r2SCAN+D3(BJ) gives Cl2 F6 Fe1 (space group R-3) (3 GPa) a lattice constant a of 6.956 Å, a lattice constant c of 8.562 Å, a density of 3.342 g/cm³, a mean distance to the nearest neighbour of 1.785 Å, a shortest distance from Cl to its first shell of neighbours of 1.887 Å and a longest distance from Cl to its first shell of neighbours of 1.887 Å.

r2SCAN+D3(BJ) gives C10H11NTe (space group P-1) (2 GPa) a lattice constant a of 6.964 Å, a lattice constant b of 8.242 Å, a lattice constant c of 8.644 Å, a density of 2.135 g/cm³, a mean distance to the nearest neighbour of 1.168 Å and a shortest distance from C to its first shell of neighbours of 1.070 Å. As measured, C10H11NTe (P-1) has a = 7.886, b = 8.385, c = 9.336 Å (single crystal, 294 K, single-crystal X-ray diffraction, on the paper's own axes).

DFT (r2SCAN) predicts that Ca1 Cd1 Cu4 O6 (space group Pmm2) (biaxial ε∥ = +0.5%, (001) plane) has a lattice constant a of 4.052 Å, a lattice constant b of 10.16 Å, a lattice constant c of 3.517 Å, a density of 5.766 g/cm³, a mean distance to the nearest neighbour of 1.941 Å and a shortest distance from O to its first shell of neighbours of 1.867 Å.

DFT (r2SCAN) gives titanite-type CaGe2O5 (space group C2/c) (at 4 GPa) a lattice constant a of 6.470 Å, a lattice constant b of 8.754 Å, a lattice constant c of 6.820 Å, a density of 4.943 g/cm³, a mean distance to the nearest neighbour of 1.832 Å and a shortest distance from Ca to its first shell of neighbours of 2.284 Å. As measured, CaGe2O5 (phase not stated) at ambient pressure has a density of 4.86 g/cm³.

HSE06+D3 predicts that ordered Mg1.5Zn0.5SnO3 (space group P4mm) (6 GPa) has a lattice constant a of 3.811 Å, a lattice constant c of 11.21 Å, a density of 4.811 g/cm³, a mean distance to the nearest neighbour of 2.002 Å, a shortest distance from O to its first shell of neighbours of 1.912 Å and a longest distance from O to its first shell of neighbours of 2.177 Å.

DFT (r2SCAN) gives Ge1 Ni1 Sn2 Sr1 (space group I4mm) a lattice constant a of 4.621 Å, a lattice constant c of 10.58 Å, a density of 6.708 g/cm³ and a mean distance to the nearest neighbour of 2.623 Å.

DFT-PBEsol predicts that NpCuPO (space group P4/nmm) has a lattice constant a of 3.711 Å, a lattice constant c of 8.063 Å, a density of 10.39 g/cm³, a mean distance to the nearest neighbour of 2.305 Å, a shortest distance from O to its first shell of neighbours of 2.267 Å and a longest distance from O to its first shell of neighbours of 2.267 Å. Experimentally, it has a = 3.773, c = 8.189 Å (100 K, diffraction).

DFT (r2SCAN) gives ordered ZrIrGa0.5Al0.5 (space group P-6m2) a lattice constant a of 4.383 Å, a density of 10.76 g/cm³ and a mean distance to the nearest neighbour of 2.672 Å.

DFT-PBEsol predicts that MnCu2TeO6 (space group R3) has a lattice constant a of 5.169 Å, a lattice constant c of 13.35 Å, a density of 6.540 g/cm³ and a mean distance to the nearest neighbour of 1.950 Å.

DFT (r2SCAN) predicts that Hf4 Ru5 Zn1 (space group P4/mmm) has a lattice constant a of 3.216 Å, a lattice constant c of 15.62 Å, a density of 13.20 g/cm³, a mean distance to the nearest neighbour of 2.732 Å, a shortest distance from Zn to its first shell of neighbours of 2.676 Å and a longest distance from Zn to its first shell of neighbours of 3.216 Å.

hybrid DFT (HSE06) predicts that ordered Cs2AuAs0.5P0.5 (space group Amm2) (-2.4% [100] uniaxial strain) has a lattice constant a of 6.667 Å, a lattice constant b of 11.07 Å, a lattice constant c of 7.869 Å, a density of 5.896 g/cm³, a mean distance to the nearest neighbour of 3.060 Å and a shortest distance from As to its first shell of neighbours of 2.512 Å.

DFT (r2SCAN) predicts that Pd1 Te5 (space group C2/m) (biaxial ε∥ = +2%, (001) plane) has a lattice constant a of 8.131 Å, a lattice constant b of 4.187 Å, a lattice constant c of 10.79 Å, a density of 6.739 g/cm³, a mean distance to the nearest neighbour of 2.813 Å and a shortest distance from Te to its first shell of neighbours of 2.702 Å.